compound  space group  case  functional  remark  result  experimental value
Zr2Al4C5  R-3m, rhombohedral  -  r²SCAN  -  bulk modulus 193 GPa  -
vanadium(IV) oxychloride  C2/c, monoclinic  -  r2SCAN+rVV10  -  density ρ 3.08 g cm⁻³; energy relative to competing phases -52 meV atom⁻¹; energy of cohesion 4.59 eV atom⁻¹  VOCl2 (Immm): density = 2.88 g/cm³ (293 K, pycnometry)
Mn2GeO4  I-42m  -  r2SCAN+U  -  V/N 14.5 Å³ per atom  -
Sr2InTa3O11  P6_3/m, hexagonal  -  HSE06  -  computed min. direct gap 5.63 eV; computed energy gap including spin-orbit interaction 5.48 eV; density ρ 7.92 g cm⁻³; energy relative to competing phases 35 meV atom⁻¹  -
LiLuGe  P-62m, hexagonal  -  r²SCAN  -  bulk modulus 68 GPa  -
CrVAsO6  P312, trigonal  -  r²SCAN  -  density ρ 5.25 g cm⁻³; energy of cohesion 5.12 eV atom⁻¹  -
NbV6Ge4As2  P6/mmm, hexagonal  -  r²SCAN  -  magnetization M 0.00 Bohr magnetons per atom  -
CsNaCuSb  Pbcm  -  r²SCAN  -  computed bandgap 1.25 eV  -
Na2Rh9Tl2Pb6  P6/mmm, hexagonal  treated as non-magnetic  r²SCAN  -  formation enthalpy -0.07 eV atom⁻¹  -
yttrium sesquitelluride  R-3m, rhombohedral  -  r2SCAN+rVV10  -  formation enthalpy -1.61 eV atom⁻¹  -
rock-salt yttrium monoselenide  -  -  PBE  -  V/N 24.0 Å³ per atom  volume = 23.19 Å³/atom (diffraction)
SrCuO2  Cmcm  -  r²SCAN  -  density ρ 5.34 g cm⁻³; energy of cohesion 4.76 eV atom⁻¹  density = 5.32 g/cm³ (single crystal, X-ray density)
LiSiON  Cc  -  HSE06  -  computed bandgap 5.73 eV  -
FeCr3O4(OH)4  Cm, monoclinic  -  r²SCAN  -  modulus of rigidity 106 GPa; Young's modulus 263 GPa  -
Rb2CoGaS4  C2, monoclinic  -  r²SCAN  -  V/N 28.1 Å³ per atom  -
ZrAs2O6  R-3, rhombohedral  -  r²SCAN  -  V/N 16.7 Å³ per atom  -
yttrium chromate(V)  I4_1/a, tetragonal  -  r2SCAN+U  -  bulk modulus 156 GPa  bulk modulus = 151 GPa (powder, XRD in diamond-anvil cell)
Li4Sr3Ge2N6  C2/m, monoclinic  -  r²SCAN  -  density ρ 4.46 g cm⁻³; energy of cohesion 3.94 eV atom⁻¹  -
double perovskite BaSmCo2O5  P4/mmm, tetragonal  -  r2SCAN+U  4f moments left out  largest local moment 2.23 μB; μ_0M_s 0.00 T; modulus of the electron spin polarization P(EF) 0.0 %; FM stabilisation energy against the most favourable competing order -36 meV per magnetic atom  -
CrVO3  R32, rhombohedral  -  r2SCAN+U  -  largest local moment 2.42 μB; μ_0M_s 0.00 T; FM stabilisation energy against the most favourable competing order -33 meV per magnetic atom  -
Na3Nb3O6(BO3)2  Pc, monoclinic  -  r²SCAN  -  magnetization M 0.00 Bohr magnetons per atom  -
HfNBr  Pmmn  -  PBE  -  formation enthalpy -1.66 eV atom⁻¹  -
NaMnF4  P2_1/c, monoclinic  -  r2SCAN+U+rVV10  -  computed bandgap 2.11 eV  -
zirconium chloronitride  R-3m, rhombohedral  -  r2SCAN+rVV10  -  bulk modulus 55 GPa  -